compound & space group & theory & result & measured \\
\hline
NbNiSn & F4̄3m & DFT (LDA) & computed bandgap energy 0.00 eV & - \\
zinc telluride & - & DFT-PBEsol & V/N 27.9 Å³ per atom & volume = 28.22 Å³/atom (diffraction) \\